Simulation summary

orthorhombic SnGe5C2 (Cmm2), at 8 GPa | GGA-PBEsol (remark: without LO-TO splitting) | highest phonon wavenumber at q = 0 (without LO–TO splitting): 667 cm^-1
tetragonal SiS2 (I-42d), +0.75% uniaxial strain along [110] | GGA-PBEsol | energy relative to the unstrained structure: 0.095 meV per atom | uniaxial tensile stress (negative in compression): 0.192 GPa
Ba3SiO5 (I4/mcm) | HSE03 | theoretical bandgap energy: 4.76 eV
RbAg2H2F (I4/mmm), on the lattice of RbK2H2F | rSCAN | theoretical bandgap energy: 1.85 eV
trigonal SnPbGe2Te6 (P312) | HSE06 (remark: doubtful: it includes the strain energy of another functional's geometry) | mixing energy relative to SnGeTe3 and PbGeTe3 in the P-31m structure: -32.68 meV per atom
ScZrP (P4/nmm) | HSE06 (remark: doubtful: it includes the strain energy of another functional's geometry) | formation energy per atom: -1.11 eV atom⁻¹
CdP2 (Pna21), -1% uniaxial strain along [010] | GGA-PBEsol | energy relative to the unstrained structure: 0.427 meV per atom | uniaxial tensile stress (negative in compression): -0.595 GPa
tetragonal Na2HgSnS4 (I-4) | LDA (remark: doubtful: it includes the strain energy of another functional's geometry) | formation energy per atom: -0.74 eV atom⁻¹
orthorhombic Ba (Cmcm) | HSE06 | cell volume per atom: 67.7 A^3/atom [experiment: Ba (Im-3m): volume 62.50 Å³/atom (5 K, diffraction)]
tetragonal Zn2GaPN4 (I-4) | PBEsol+U | hole eff. mass (directional harmonic avg.): 1.074 m0
tetragonal Sc2GaAlN4 (I-4), +1.6% biaxial strain in the (001) plane | r²SCAN | energy relative to the unstrained structure: 2.315 meV per atom | average in-plane stress (tensile positive): 1.806 GPa
tetragonal Ti4C (I41/amd) | PET-OMat-S (machine-learned potential) | lowest optical-branch frequency at the BZ center (negative for an imaginary mode): 73.69 cm^-1
trigonal Hf3PtSe8 (P-3m1), -1.6% biaxial strain in the (0001) plane | HSE06+D3(BJ) | theoretical bandgap energy: 0.32 eV
Zr4CN (Cmmm), +2% biaxial strain in the (010) plane | TM | DOS within ~0.2 eV of EF: 0.589 states/eV per atom | average in-plane stress (tensile positive): 6.782 GPa
CaZn2TeO6 (R3) | r2SCAN+D3(BJ) | ε(0): 14.6
NaLuPo2 (R-3m) | PET-MAD-S 1.6 (machine-learned potential) | VRH shear modulus G: 19.92 GPa | Young's modulus (Voigt–Reuss–Hill average): 49.18 GPa | elastic stiffness c11: 71.75 GPa | elastic stiffness c12: 19.22 GPa | elastic stiffness c13: 15.19 GPa | elastic stiffness c33: 43.73 GPa